DFT results

Task: estimate the EV93 result for Ba4PSb3Zn2 (#8) (lattice parameters set to Ba4Zn2As3P values).
Answer: theoretical smallest direct gap 0.625 eV

Q: What does DFT-HSE06 give for AgIn2 (#225) (remark: without LO-TO splitting)?
A: The highest zone-center phonon frequency is 124 cm-1.

Task: estimate the PET-OMat-S (machine-learned potential) result for InN3ScY (#44) (ε_biax = -1% in the (001) plane).
Answer: energy relative to the unstrained cell 2.918 meV/atom and mean in-plane stress, positive in tension -3.591 GPa

Q: What does DFT-HSE06 give for AlGaN3Sc (#107) (ε_biax = +3% in the (110) plane)?
A: The lattice constant a is 3.063 Å, the lattice constant c is 12.99 Å, the density is 5.013 g/cm³, the mean distance to the nearest neighbour is 2.048 Å, the shortest distance from Sc to its first shell of neighbours is 2.111 Å and the longest distance from Sc to its first shell of neighbours is 2.270 Å.

Task: estimate the PET-MAD-S 1.6 (machine-learned potential) result for Rb2KAt3 (P-3m1).
Answer: shear modulus (Hill average) 2.40 GPa, Young's modulus (Hill average) 6.60 GPa, elastic constant C11 12.25 GPa, elastic constant C12 5.47 GPa, elastic constant C13 8.84 GPa and elastic constant C33 10.22 GPa

Q: What does PET-OMAD-S (machine-learned potential) give for AgGaMg2Te4 (#121)?
A: The bulk modulus is 39 GPa.

Task: estimate the DFT-PBEsol result for Au3HgMg2Y2 (#107).
Answer: density of states within about 0.2 eV of the Fermi level 0.499 states/eV per atom

Q: What does DFT-r2SCAN give for Ag3SSe3Ta (#160) (ε_biax = -1.5% in the (0001) plane)?
A: The theoretical band gap is 1.84 eV.

Task: estimate the DFT-r2SCAN result for double perovskite Ba2O6WZn (remark: without LO-TO splitting).
Answer: highest zone-center phonon frequency 813 cm-1
In the lab, it shows a highest zone-centre phonon of 822 cm⁻¹ (powder, Raman).

Task: estimate the DFT-r2SCAN result for Al5N2P2Sb (#8).
Answer: volume 16.8 Å³/atom

Q: What does DFT-PBEsol give for La3OY (#221)?
A: The bulk modulus is 57 GPa.

Q: What does rVV10 give for WTiS2Se2 (P-6m2)?
A: The elastic constant C33 is 53.78 GPa, the elastic constant C44 is 8.60 GPa and the Poisson's ratio (Hill average) is 0.288.

Task: estimate the DFT-HSE06 result for C5Mo2Si3 (#160) ([0001] axis strained uniaxially by -1.5%).
Answer: theoretical band gap 0.00 eV

Task: estimate the r2SCAN+D3(BJ)+SOC result for Cd2HgMgS4 (#25).
Answer: volume 24.4 Å³/atom

Q: What does rVV10 give for pyrophyllite dehydroxylate (Al2O11Si4) (remark: without LO-TO splitting)?
A: The highest zone-center phonon frequency is 1078 cm-1.

Q: What does r2SCAN+D3(BJ) give for GaNa2S4Sc (#82) (remark: without LO-TO splitting)?
A: The highest zone-center phonon frequency is 370 cm-1.